First-principles data

Q: What does GGA-PBEsol give for lithium tungsten oxide [Fd-3m] (+2.4% biaxial strain in the (001) plane)?
A: The lowest optical phonon at the zone centre (negative if imaginary) is 91.72 cm⁻¹ and the mean electronic relative permittivity is 3.377.

Q: What does GGA-PBE give for B4NP3 [Pmm2]?
A: The volume is 10 Å³/atom.

Task: estimate the GGA-PBE result for AlBN2 [P3m1] (-1% biaxial strain in the (0001) plane).
Answer: theoretical smallest direct gap 5.125 eV

Q: What does LDA give for V3B4 [Immm]?
A: The volume is 8 Å³/atom.
Experiment gives it a volume of 8.52 Å³/atom (diffraction).